Pd2CuGa (P4/mmm) by GGA-PBEsol → density of states within about 0.2 eV of the Fermi level 0.184 states/eV per atom, mean Fermi velocity 6.254 10⁵ m/s, shear modulus (Hill average) 70.04 GPa, Young's modulus (Hill average) 186.1 GPa, elastic constant C11 259.5 GPa, elastic constant C12 130.4 GPa
Ni2CuAl4 (R-3m) by DFT-LDA → density of states within about 0.2 eV of the Fermi level 0.472 states/eV per atom
Li2RuO3 (lithium ruthenate) (Immm) by OFR2 → density of states within about 0.2 eV of the Fermi level 0.383 states/eV per atom, spin polarisation near the Fermi level -18.60 %, largest spin moment on one atom 1.275 μB
Ni2B3 (P6_3/mmc) by MS-B86bl → density of states within about 0.2 eV of the Fermi level 0.397 states/eV per atom
WSiC2 (R3m), +1.6% uniaxial strain along [1-100] by GGA-PBEsol → density of states within about 0.2 eV of the Fermi level 0.408 states/eV per atom, mean Fermi velocity 3.423 10⁵ m/s, energy relative to the unstrained cell 3.042 meV/atom, uniaxial stress, positive in tension 5.401 GPa
In2Se (C2/m), +2.4% biaxial strain in the (100) plane, other dimensions held by r2SCAN meta-GGA → density of states within about 0.2 eV of the Fermi level 0.105 states/eV per atom
La2Pt4InSi3 (P-4m2), +1% biaxial strain in the (001) plane by r2SCAN meta-GGA → density of states within about 0.2 eV of the Fermi level 0.468 states/eV per atom, energy relative to the unstrained cell 1.981 meV/atom, mean in-plane stress, positive in tension 1.444 GPa
YbPd2Pt (P4/mmm), -1.6% biaxial strain in the (001) plane by r2SCAN+D3(BJ)-ATM (remark: doubtful: the average over energy may be far from the value at the Fermi level itself, and can even change the other way) → density of states within about 0.2 eV of the Fermi level 4.397 states/eV per atom
Ni3S2 (nickel subsulfide) (Cmcm) by r2SCAN meta-GGA → density of states within about 0.2 eV of the Fermi level 0.741 states/eV per atom
Ti3Sb (Cmcm) by r2SCAN meta-GGA → density of states within about 0.2 eV of the Fermi level 1.063 states/eV per atom
CaLaFe4Ge4 (P4/mmm) by optB86b-vdW+SOC → density of states within about 0.2 eV of the Fermi level 0.939 states/eV per atom, largest spin moment on one atom 0.483 μB, largest orbital moment on one atom, in size 0.013 μB
Co2NiSn (P4/mmm) by HSE06 hybrid DFT → density of states within about 0.2 eV of the Fermi level 0.296 states/eV per atom, spin polarisation near the Fermi level 11.26 %, elastic constant C11 163.8 GPa, elastic constant C12 179.8 GPa, elastic constant C13 76.90 GPa, elastic constant C33 237.2 GPa
Mn3Sn (Fm-3m), -4.5% uniaxial strain along [001], other dimensions held by WC (remark: not the ground state; doubtful) → density of states within about 0.2 eV of the Fermi level 0.708 states/eV per atom, mean Fermi velocity 1.856 10⁵ m/s, spin polarisation near the Fermi level 93.03 %, largest spin moment on one atom 2.880 μB; vs experiment: unstrained Mn3Sn (hexagonal, AB-stacked breathing kagome, P63/mmc): ordered moment 3 μB (for Mn, neutron diffraction)
MgCd2Cu2O5 (Cm) by DFT-LDA (remark: not the ground state) → density of states within about 0.2 eV of the Fermi level 0.502 states/eV per atom, spin polarisation near the Fermi level -22.57 %, largest spin moment on one atom 0.331 μB
WAu3 (Pmmn), -0.75% uniaxial strain along [010] by r2SCAN meta-GGA → density of states within about 0.2 eV of the Fermi level 1.041 states/eV per atom, energy relative to the unstrained cell 0.378 meV/atom, uniaxial stress, positive in tension -0.946 GPa
Cd3In (Pm-3m), +2.4% biaxial strain in the (001) plane, other dimensions held by GGA-PBEsol → density of states within about 0.2 eV of the Fermi level 0.362 states/eV per atom, mean Fermi velocity 13.71 10⁵ m/s, energy relative to the unstrained cell 7.354 meV/atom, mean in-plane stress, positive in tension 2.566 GPa